Computed values

* GaBNP (P-6m2, no. 187), (0001) biaxial strain, ε = -1%: PET-OMat-S+D3(BJ) (machine-learned potential) lowest optical phonon at the zone centre (negative if imaginary) -48.44 cm⁻¹
* fcc titanium: GGA-PBE lattice constant a 4.104 Å, density 4.600 g/cm³, mean distance to the nearest neighbour 2.902 Å; vs experimental value: Ti (fcc, Fm-3m): a = 4.116 Å (film, nanostructure, nanocrystalline, ECR plasma sputtered on NaCl, X-ray and electron diffraction); Ti (α, hexagonal, P63/mmc): density = 4.5 g/cm³
* Pb3HgSnS5 (I4mm, no. 107), under 1 GPa: GGA-PBEsol change in volume -1.643 %
* Nowotny–Juza lithium zinc phosphide, (001) biaxial strain, ε = +1%: GGA-PBEsol volume 15.5 Å³/atom; vs experimental value: unstrained LiZnP (F-43m): volume = 16.08 Å³/atom (diffraction)
* Co2PtNiSi4 (Pm), -2% biaxial strain in the (001) plane: GGA-PBEsol volume 12.1 Å³/atom
* La2Sc2SnSi (I4mm, no. 107): PET-OMAD-S (machine-learned potential) volume 26.2 Å³/atom
* SnCd3Se2Te2 (C2/m): PET-OMAD-S (machine-learned potential) bulk modulus 53 GPa
* Na4SrCS (P-6m2, no. 187): PBEsol+SOC (remark: doubtful) density of states within about 0.2 eV of the Fermi level 0.189 states/eV per atom
* Sb2STe2 (Cm), at 6 GPa: r2SCAN+D3(BJ) longest distance from Sb to its first shell of neighbours 3.081 Å, change in volume -15.10 %
* NbWAsP3 (Cm, no. 8), (001) biaxial strain, ε = -1.2%: GGA-PBEsol longest distance from As to its first shell of neighbours 2.839 Å, strain normal to the (001) plane 0.961 %
* magnesium silicon arsenide (Pna2_1, no. 33): LDA hole mass (harmonic mean over directions) 0.288 m_e
* GaGeTaO6 (P42nm), at 7.5 GPa: GGA-PBE volume 10.4 Å³/atom
* omeiite (OsAs2) (Pnnm), +0.5% biaxial strain in the (010) plane: GGA-PBEsol volume 17.0 Å³/atom; vs experimental value: unstrained OsAs2 (Pnnm): volume = 16.66 Å³/atom (298 K, diffraction)
* Nb2WMoS8 (Pmm2), -1% biaxial strain in the (010) plane: r2SCAN+D3(BJ) longest distance from W to its first shell of neighbours 2.414 Å, strain normal to the (010) plane 0.226 %
* molybdenum(IV) selenide, freestanding sheet, uniaxial strain of +1% parallel to the shortest primitive vector: Stillinger-Weber (force field) (remark: without LO-TO splitting) top optical phonon 404 cm-1
* TaZn3 (Pm-3m, no. 221): MACE-MPA-0 (machine-learned potential) volume 15.2 Å³/atom